When Sr₂RhPt₃Si₄ (P4̄m2) is calculated with DFT-PBEsol, the D(E) averaged from about 0.2 eV below to about 0.2 eV above E_F is 0.459 states/eV per atom, the arithmetic mean of the Voigt and Reuss shear moduli is 51.81 GPa, the Young's modulus (Voigt–Reuss–Hill average) is 137.3 GPa, the C11 is 196.2 GPa, the C12 is 76.01 GPa and the C13 is 110.8 GPa.
We ran vdW-DF-C09 on BiScO3 (R3c) and found that its electron band mass is 0.73 m_e.
When ScNi₂Ga (Cmcm) is calculated with MACE-MPA-0 (machine-learned potential), the ΔE_f is -0.52 eV per atom.
We ran HISS+SOC on Ta4IrCu3 (Pmmm) (+2.25% uniaxial strain along [010], other dimensions held) and found that its D(E) averaged from about 0.2 eV below to about 0.2 eV above E_F is 0.621 states/eV per atom, its strain energy is 6.087 meV atom⁻¹ and its tension-positive uniaxial stress is 5.353 GPa.
We ran DFT-HSE06 on Sr₃Cu₂Zn₂As₄ (P3̄m1) (remark: doubtful: it includes the strain energy of another functional's geometry) and found that its ΔE_f is -0.88 eV per atom.
When wurtzite BeO (P63mc) is calculated with PET-OMat-S+D3(BJ) (machine-learned potential), the volume per atom is 6.9 A^3/atom. Experimentally, it has a volume of 6.90 Å³/atom (diffraction).
When NpRu2 (Fd-3m) is calculated with DFT-HSE06 (remark: doubtful), the computed electronic band gap is 0.00 eV.
When Ga₃In₄BN₈ (P3m1) is calculated with DFT-r2SCAN, the computed electronic band gap is 0.52 eV.
When Ag₂Cu₂O₃ (I4₁/amd) (under 9 GPa pressure) is calculated with DFT-r2SCAN (remark: doubtful), the D(E) averaged from about 0.4 eV below to about 0.4 eV above E_F is 0.133 states/eV per atom and the largest local magnetic moment (spin contribution) is 0.608 μB.
When CuMoO₄ (P2/c) is calculated with DFT-r2SCAN, the volume per atom is 10.8 A^3/atom. In experiments on CuMoO4 (P-1), the volume is 11.13 Å³/atom (diffraction).
When Nb₃Al₂Mo₄ (P3̄m1) (-4.5% [11̄00] uniaxial strain) is calculated with DFT-r2SCAN, the a-axis lattice constant is 4.407 angstrom, the unit-cell edge length c is 8.361 angstrom, the crystal density is 8.191 g/cm³, the mean nearest-neighbor separation is 2.636 angstrom, the shortest bond length from Nb to its first coordination sphere is 2.586 angstrom and the largest Nb–ligand distance in the first coordination shell is 3.259 angstrom.
When Mo2CrRuN4 (P3m1) (P3m1 order with 9% unlike pairs) is calculated with PET-OMat-S (machine-learned potential), the energy relative to the P3̄m1 ordering with 18% unlike pairs is 75.51 meV atom⁻¹.